SnHfO₄ in Pmn2₁, N_O (next to 2 Hf and 1 Sn), 12.5% N-doped; HSE06@PBE; calculated largest spacing between adjacent energy levels near the Fermi level: 2.017 eV; calculated HOMO-LUMO gap: 2.017 eV; total magnetic moment per cell: 1 μB; maximum local spin moment: 0.287 μB
VMo₃S₆Se₂ in P6̄m2, Vac_Se⁰, 36-atom simulation cell; HSEsol (remark: doubtful); calculated largest spacing between adjacent energy levels near the Fermi level: 0.232 eV; total magnetic moment per cell: 0.500 μB; maximum local spin moment: 0.155 μB
Rb₂SiS₃ in C2/m, Se_S (site 1 of 3), 4.17% Se-doped; AK13; calculated largest spacing between adjacent energy levels near the Fermi level: 4.036 eV; calculated HOMO-LUMO gap: 4.036 eV
rhombohedral double perovskite BiBa₂SbO₆; DSH; calculated largest spacing between adjacent energy levels near the Fermi level: 3.542 eV; calculated HOMO-LUMO gap: 3.542 eV
Mn₂La₃Sb₃O₁₄ in R3̄m, Fe_Mn (8-fold site), substitution level 1/4; DFT-HSE06 (remark: doubtful); calculated largest spacing between adjacent energy levels near the Fermi level: 1.215 eV
Pb2Sn4SSe5 in P1, I substituting for Se (site 3 of 5), 1 in 10; DFT-HSE06; calculated largest spacing between adjacent energy levels near the Fermi level: 0.709 eV; calculated HOMO-LUMO gap: 0.000 eV
chalcopyrite MgSiP2 in I-42d, Sb substituting for P, 1 in 32; DFT-r2SCAN; calculated largest spacing between adjacent energy levels near the Fermi level: 1.478 eV; calculated HOMO-LUMO gap: 1.478 eV; vs measured: undoped MgSiP2 (chalcopyrite, I-42d): band gap = 2.34 eV (UV-vis-NIR transmittance)
Al₅GaAs₄Sb₂ in P2, Be_Al (site 1 of 3), substitution level 1/10; r2SCAN+SOC; calculated largest spacing between adjacent energy levels near the Fermi level: 0.965 eV; calculated HOMO-LUMO gap: 0.000 eV
cubic ZrBaO₃ in Pm3̄m, Si_O, 8.33% Si-doped; GW (G0W0 from r2SCAN) (remark: doubtful); calculated largest spacing between adjacent energy levels near the Fermi level: 1.605 eV; vs measured: undoped ZrBaO3 (cubic perovskite, Pm-3m): band gap = 5.3 eV
Sb₂SSe₂ in R3m; HSE06+D3(BJ); calculated largest spacing between adjacent energy levels near the Fermi level: 0.515 eV; calculated HOMO-LUMO gap: 0.515 eV; vs measured: Sb2SSe2 (alloy, Pnma): band gap = 1.25 eV (nanostructure, optical absorption)
Cs2RhF4Cl2 in I4/mmm; HISS (remark: doubtful); calculated largest spacing between adjacent energy levels near the Fermi level: 3.064 eV
Pb₆MgS₇ in P1̄; HISS; calculated largest spacing between adjacent energy levels near the Fermi level: 1.417 eV; calculated HOMO-LUMO gap: 1.417 eV